r²SCAN gives Sr₂TaNbO₇ (strontium tantalum niobium oxide) (#8) (ε_biax = -4.5% in the (001) plane, all other strains zero) (remark: without LO-TO splitting) a top zone-centre optical mode of 949 1/cm.
GGA-PBEsol predicts that IrRhCdGa intermetallic (#216) (remark: without LO-TO splitting) has a top zone-centre optical mode of 215 1/cm.
GGA-PBEsol gives BaSrFe2S6 (Fm-3m) (remark: without LO-TO splitting) a top zone-centre optical mode of 349 1/cm.
HSE predicts that Cu2Sb-type MnAlGe (remark: doubtful; without LO-TO splitting) has a top zone-centre optical mode of 325 1/cm.
r²SCAN predicts that InSb-IV (#63) (+1.2% uniaxial strain parallel to [100]) (remark: without LO-TO splitting) has a top zone-centre optical mode of 162 1/cm. Experiment gives unstrained InSb (zinc blende, F-43m) a highest zone-centre phonon of 180 cm⁻¹ (Raman spectroscopy).
HSE predicts that Y₂PtTe (yttrium platinum telluride) (#166) (remark: without LO-TO splitting) has a top zone-centre optical mode of 177 1/cm.
r²SCAN gives ordered In₀.₈Al₀.₂P₀.₂As₀.₈ (#44) (remark: without LO-TO splitting) a top zone-centre optical mode of 375 1/cm.
r²SCAN gives LaCo2Ga2B (P4/mmm) (+1.12% shear strain between [100] and [001]) (remark: without LO-TO splitting) a top zone-centre optical mode of 526 1/cm.
HSE predicts that Ba₂SrMg intermetallic (#216) (remark: without LO-TO splitting) has a top zone-centre optical mode of 105 1/cm.
r²SCAN gives In₃AlN₃Sb (#8) (remark: without LO-TO splitting) a top zone-centre optical mode of 630 1/cm.
GGA-PBEsol predicts that Fe₅Ga intermetallic (#12) (+2.4% uniaxial strain parallel to [010]) (remark: without LO-TO splitting) has a top zone-centre optical mode of 332 1/cm.
PET-OMat-S (machine-learned potential) gives LiTaPtHg (F-43m) (remark: without LO-TO splitting) a top zone-centre optical mode of 374 1/cm.
r²SCAN gives LiAgSe (lithium silver selenide) (#216) (lattice parameters set to LiAgTe values) (remark: without LO-TO splitting) a top zone-centre optical mode of 155 1/cm.
optB88-vdW gives HfTe2 (P63mc) (-1% biaxial strain in the (0001) plane) (remark: without LO-TO splitting) a top zone-centre optical mode of 179 1/cm.
HSE12s gives fluorite-type PtAl2 (Fm-3m) (-3.6% uniaxial strain along [001], other dimensions held) (remark: without LO-TO splitting) a top zone-centre optical mode of 341 1/cm.
PET-OMAD-S (machine-learned potential) gives LiHS (#40) (lattice parameters set to LiHSe values) (remark: doubtful: it relaxed to a cell whose proportions differ from the given one's by over 8%; without LO-TO splitting) a top zone-centre optical mode of 2528 1/cm.
GGA-PBEsol gives ordered Sn₀.₇₅Ge₀.₂₅Se (#8) (at 1.5 GPa) (remark: without LO-TO splitting) a top zone-centre optical mode of 227 1/cm.
r²SCAN gives MnCo intermetallic (#51) (remark: without LO-TO splitting) a top zone-centre optical mode of 322 1/cm.
r²SCAN predicts that InGa₂N₂As (#156) (ε_biax = +2.4% in the (101̄0) plane) (remark: without LO-TO splitting) has a top zone-centre optical mode of 616 1/cm.
GGA-PBEsol gives ordered Mg₀.₁₂₅Zn₀.₈₇₅O (#156) (ε_biax = +1.5% in the (0001) plane) (remark: without LO-TO splitting) a top zone-centre optical mode of 529 1/cm.
r²SCAN gives beta-MgAgSb (ε_biax = +0.75% in the (100) plane) (remark: without LO-TO splitting) a top zone-centre optical mode of 201 1/cm.
rev-vdW-DF2 gives NbAsS (Immm) (remark: without LO-TO splitting) a top zone-centre optical mode of 315 1/cm.
GGA-PBEsol gives Ba₂PtSe (barium platinum selenide) (#166) (remark: without LO-TO splitting) a top zone-centre optical mode of 124 1/cm.
r²SCAN predicts that Mg2ZnCdPt2O8 (Imm2) (-0.5% uniaxial strain along [010]) (remark: without LO-TO splitting) has a top zone-centre optical mode of 688 1/cm.
HSE predicts that NiCoS₂ (nickel cobalt sulfide) (#166) (remark: without LO-TO splitting) has a top zone-centre optical mode of 462 1/cm.
HSE gives VWPd₂ intermetallic (#65) (remark: without LO-TO splitting) a top zone-centre optical mode of 260 1/cm.
GFN1-xTB (tight binding) predicts that ε-Ti2N (P42/mnm) (remark: without LO-TO splitting) has a top zone-centre optical mode of 359 1/cm.
GGA-PBEsol predicts that Tl2YbCl4 (I4/mmm) (on the lattice of Cs2YbCl4) (remark: without LO-TO splitting) has a top zone-centre optical mode of 243 1/cm.
HSE predicts that LaCuZnGa₂ intermetallic (#119) (remark: without LO-TO splitting) has a top zone-centre optical mode of 212 1/cm.
HSE gives Y2PtAu (P4/mmm) (remark: without LO-TO splitting) a top zone-centre optical mode of 191 1/cm.
r²SCAN gives ordered Sn₀.₅Si₀.₅O₂ (#82) (at 2.5 GPa) (remark: without LO-TO splitting) a top zone-centre optical mode of 964 1/cm.
GGA-PBEsol gives ordered LiBa₀.₅Ca₀.₅As (#164) (lattice parameters set to Li₂BaCaP₂ values) (remark: without LO-TO splitting) a top zone-centre optical mode of 436 1/cm.